DFT results

| formula | space group | case | functional | remark | result | lab value |
|---|---|---|---|---|---|---|
| MoRhSi2 | P21, no. 4 | - | r2SCAN meta-GGA | - | theoretical density 7.71 g cm⁻³; ΔE vs. competing phases 113 meV per atom; atomisation energy per atom 5.63 eV atom⁻¹; density of states at the Fermi level 0.66 per eV per atom | - |
| AgBi | Pmma, no. 51 | non-spin-polarized | r2SCAN+rVV10 | - | mean atomic volume 24.3 A^3/atom | - |
| Pt7IrO15F | R3, no. 146 | - | B3LYP | - | mean atomic volume 10.2 A^3/atom | - |
| NiPd3Cu2In2(111) surface | Fmmm, no. 69 | non-spin-polarized | r2SCAN meta-GGA | - | specific surface energy 1.26 J m⁻² | - |
| MgNiTi3SnO10(02-1) surface | P-1, no. 2 | - | the study of adsorption in HSE06+D4 (starting from r2SCAN's structures) | - | HSE06-D4 adsorption energy of OH 1.62 eV | - |
| Cr2B(001) surface | I4/mcm, no. 140 | non-spin-polarized | r2SCAN meta-GGA | - | specific surface energy 3.85 J m⁻² | - |
| ThAl2 | P6/mmm, no. 191 | - | r2SCAN meta-GGA | - | formation energy per atom -0.50 eV atom⁻¹ | formation enthalpy = -140 kJ/mol (298 K, direct synthesis calorimetry) |
| Na2SeS | P-3m1, no. 164 | - | r2SCAN+rVV10 | - | formation energy per atom -1.00 eV atom⁻¹ | - |
| In2Hf2Ta2N3 | P-3m1, no. 164 | - | r2SCAN meta-GGA | - | formation energy per atom -1.06 eV atom⁻¹ | - |
| Nb2CoOsSn2(103) surface | I-42d, no. 122 | non-spin-polarized | GGA-PBEsol | - | work function Φ 4.33 eV | - |
| Na3CaTi4Si8O24 | P2, no. 3 | - | r2SCAN meta-GGA | - | formation energy per atom -2.98 eV atom⁻¹ | - |
| HfPd2Pt6 | P-31m | - | r2SCAN meta-GGA | - | formation energy per atom -0.51 eV atom⁻¹ | - |
| Rh2NiAl | Fm-3m, no. 225 | - | r2SCAN meta-GGA | - | mean atomic volume 12.9 A^3/atom | - |
| Ga2Al2Ge9SiO26 | P-1, no. 2 | - | G0W0 from r2SCAN, before the exciton | - | one-shot GW bandgap before subtracting the exciton binding energy 5.28 eV | - |
| K8Hg3CdTe4 | Pm-3m, no. 221 | - | r2SCAN+rVV10 | - | formation energy per atom -0.86 eV atom⁻¹ | - |
| Ba3In4O9 | R32, no. 155 | - | r2SCAN meta-GGA | - | formation energy per atom -2.24 eV atom⁻¹ | - |
| Rb3BAs2 | C2/c | - | r2SCAN+rVV10 | - | mean atomic volume 34.0 A^3/atom | volume = 34.62 Å³/atom (diffraction) |
| Mg3ZnO4 | Pm-3m | - | r2SCAN+rVV10 | - | incompressibility 177 GPa | - |
| BaSc6Ir6Al2Sb2 | P-4m2, no. 115 | - | r2SCAN meta-GGA | - | incompressibility 86 GPa | - |
| AlB2 | P6/mmm | - | r2SCAN meta-GGA | - | theoretical density 3.18 g cm⁻³; ΔE vs. competing phases 18 meV per atom; atomisation energy per atom 5.37 eV atom⁻¹; density of states at the Fermi level 0.12 per eV per atom | density = 3.19 g/cm³ (298 K) |
| ZnSb2O6 | P42/mnm | - | r2SCAN meta-GGA | - | computed bandgap 1.65 eV | optical gap = 3.38 eV (the weak onset of a forbidden direct transition, at an unstated temperature, from a Tauc plot, on a single crystal) |
| ZrBi2(101) surface | Pnma, no. 62 | - | r2SCAN meta-GGA | - | specific surface energy 0.63 J m⁻² | - |
| CsLiCu2Si4O12 | C2/m, no. 12 | - | r2SCAN+U | - | net spin moment 0.00 Bohr magnetons per atom | - |
| ThAgZn | P63/mmc | (10-13) surface | r2SCAN meta-GGA | - | work function Φ 3.46 eV | - |
| MnHg8P14S | Cm, no. 8 | - | r2SCAN+rVV10 | - | mean atomic volume 21.6 A^3/atom | - |
| NiPd4Pt8Al | P4/mbm, no. 127 | - | r2SCAN meta-GGA | the magnetic order is undecided | net spin moment 0.28 Bohr magnetons per atom | - |
| Tc9Al10Ge8 | I4mm, no. 107 | - | r2SCAN meta-GGA | - | theoretical density 7.54 g cm⁻³; ΔE vs. competing phases 6 meV per atom; atomisation energy per atom 5.03 eV atom⁻¹; density of states at the Fermi level 0.20 per eV per atom | - |
| Mg3HfBe2B26 | P-1, no. 2 | - | r2SCAN+rVV10 | - | mean atomic volume 8.2 A^3/atom | - |
| MgV2O6 | C2/c, no. 15 | - | r2SCAN+U | - | G 34 GPa; Young's modulus of elasticity 85 GPa | - |
| Cs3AsO | Cm | - | r2SCAN meta-GGA | - | formation energy per atom -0.98 eV atom⁻¹ | - |
| Ti3Si4Se | I-4m2, no. 119 | - | r2SCAN meta-GGA | - | net spin moment 0.00 Bohr magnetons per atom | - |
| Al2S3 | P321, no. 150 | - | vdW-DF3-opt2 | - | mean atomic volume 20.3 A^3/atom | - |